DFT results

[GW (G₀W₀@LDA)] AgO₄I (space group I4̄2m), biaxial ε∥ = +2%, (001) plane: calculated lowest direct bandgap = 2.423 eV
[HSE06@PBE] Na2CdSe2O6 (space group R-3m): calculated lowest direct bandgap = 5.411 eV
[HSE06@PBE] PbSiC₂ (space group R3m): calculated lowest direct bandgap = 1.649 eV
[DFT (PBE)] MgO (space group Fm3̄m): calculated lowest direct bandgap = 4.117 eV; vs observed: band gap = 7.8 eV (direct)
[hybrid DFT (HSE06)] SrPbZrTiO₆ (space group P4mm), cell parameters taken from BaPbZrTiO₆: calculated lowest direct bandgap = 3.796 eV
[HSE06@PBE] InB₂AlP₄ (space group Amm2), uniaxially strained by +2% along [001], zero transverse strain: calculated lowest direct bandgap = 1.198 eV
[HSE06@PBE] trigonal K₂GeF₆, [0001] axis strained uniaxially by -1%: calculated lowest direct bandgap = 8.477 eV
[HSE03] ZnInAlO4 (space group Imma), -4.5% uniaxial strain along [010]: calculated lowest direct bandgap = 3.806 eV
[PW91] CdHgTe2 (space group P3m1), at 4 GPa: calculated lowest direct bandgap = 0.190 eV
[DFT (PBEsol)] wurtzite AlAs: calculated lowest direct bandgap = 1.697 eV; vs observed: AlAs (F-43m): smallest direct gap = 3.01 eV (300 K)
[GW (G₀W₀@PBE)] ordered Al₀.₅Ga₀.₅N (space group P3m1): calculated lowest direct bandgap = 4.323 eV
[DFT (PBEsol)] Sb₂S₃, free-standing 2D crystal, biaxially strained in plane by -0.75%: calculated lowest direct bandgap = 1.294 eV
[GW (G₀W₀@PBEsol)] cubic BaZrO₃, biaxial ε∥ = +1%, (111) plane: calculated lowest direct bandgap = 4.795 eV; vs observed: unstrained BaZrO3 (cubic perovskite, Pm-3m): smallest direct gap = 4.89 eV (UV-visible transmittance)
[GLLB-SC] ordered Ge₀.₅Si₂.₅N₄ (space group Pm), biaxial ε∥ = -2.25%, (100) plane: calculated lowest direct bandgap = 6.921 eV
[GW (G₀W₀@PBE)] Cu₂InGaO₄ (space group P3̄m1), +1.12% shear, axes [11̄00] and [0001]: calculated lowest direct bandgap = 2.242 eV
[DFT (r2SCAN)] CsKMgSe₂ (space group P4̄m2): calculated lowest direct bandgap = 2.275 eV